| Compound | Symmetry | System | Theory | Remark | Result | lab value |
|---|---|---|---|---|---|---|
| PdCoO2 delafossite | - | +2.4% shear deformation between [1-100] and [0001] | vdW-DF-cx | - | calculated band gap 0.00 eV | unstrained PdCoO2 (delafossite, R-3m): band gap 0 eV (metallic, no gap) |
| Au3GaSbBi | P21/m | lattice fixed to that of Au3InSbBi | DFT-PBEsol | - | density of states within about 0.4 eV of the Fermi level 0.393 states/eV per atom | - |
| InAlPAs | R3m | - | PBEsol+D3(BJ) | - | volume 23.5 Å³ per atom | - |
| PbF4 | C2/c | - | r2SCAN+D3(BJ) | doubtful | hole mass (harmonic mean over directions) 1.447 m_e | - |
| wurtzite MnTe | - | +1% equibiaxial strain in (10-10) | DFT-PBEsol | not the ground state | volume 30.9 Å³ per atom | unstrained MnTe (P63/mmc): volume 26.62 Å³/atom (diffraction) |
| Co2Cu3NiAl6 | Pm | - | DFT-r2SCAN | - | volume 12.1 Å³ per atom | - |
| Ca2Ta2O7 | Fd-3m | -1% uniaxial strain along [110] | MVS | - | hole mass (harmonic mean over directions) 1.767 m_e | - |
| laitakarite (Bi4Se3) | - | uniaxial ε_[11-20] = +2.4%, ε⊥ = 0 | r2SCAN+D3(BJ)-ATM | - | calculated band gap 0.00 eV | - |
| TiZr2C2 | Immm | - | DFT-r2SCAN | - | elastic Debye temperature 567.5 K | - |
| Ru2IrCo3Ni2 | Pmmm | - | PET-OMat-S (machine-learned potential) | - | shear modulus (Hill average) 115.5 GPa; Young's modulus (Hill average) 293.4 GPa; Poisson's ratio (Hill average) 0.270; longitudinal speed of sound in a polycrystal 5.574 km/s; transverse speed of sound in a polycrystal 3.128 km/s; elastic Debye temperature 451.3 K | - |
| Zr7Cr6 | R-3m | - | DFT-PBEsol | - | formation energy 0.12 eV per atom | - |
| ordered Si0.5Ge1.5N2O | P1 | (001) in-plane biaxial strain of +4.5%, no out-of-plane cell relaxation | SevenNet-0 (machine-learned potential) | - | energy relative to the unstrained cell 39.98 meV/atom; mean in-plane stress, positive in tension 10.11 GPa | - |
| YGeTaO6 | P-31c | - | HSE06+BSE | - | binding energy of the lowest direct exciton 0.632 eV; refractive index at 589 nm with excitons 2.134 | - |
| AlBN2 | P-4m2 | +3% equibiaxial strain in (110) | WC | - | mean electron effective mass 0.41 electron masses | - |
| La6GeTe3S2 | C2/m | - | DFT-PBEsol | - | volume 29.3 Å³ per atom | - |
| ordered Ga0.25Al0.75P0.75As0.25 | P3m1 | - | PBEsol+D3(BJ) | - | calculated smallest direct gap 1.554 eV | - |
| 2H-YCuO2 | P63/mmc | +1.2% equibiaxial strain in (10-10) | G0W0+BSE | - | binding energy of the lowest direct exciton 1.088 eV; energy of the lowest bright exciton 3.783 eV; refractive index at 589 nm with excitons 2.248 | - |
| In2Hf3N4 | P-3m1 | - | PET-OMat-S (machine-learned potential) | - | volume 13.8 Å³ per atom | - |
| Cu2ZnHfS4 | Pmn21 | - | DFT-r2SCAN | doubtful | mean electron effective mass 1.11 electron masses | - |
| Ca2PtNi3 | R-3m | - | PBEsol+DMFT | - | calculated band gap 0.00 eV | - |
| C6H4F4Br2P2 | P-1 | at 4.5 GPa | HSE06+D3 | - | longest distance from C to its first shell of neighbours 1.341 Å; change in volume -23.02 % | - |
| β-PbO | Pbcm | +0.8% uniaxial strain along [001] | MGGAC | - | calculated band gap 2.63 eV | unstrained PbO (orthorhombic, Pbcm): band gap 2.7 eV (indirect) |
| MnCo3 | P-6m2 | - | PET-OMat-S (machine-learned potential) | - | lowest optical phonon at the zone centre (negative if imaginary) 120.3 cm⁻¹ | - |
| C12H12N2Te2 | P-1 | - | r2SCAN+D3(BJ)-ATM | - | mean electron effective mass 1.30 electron masses | - |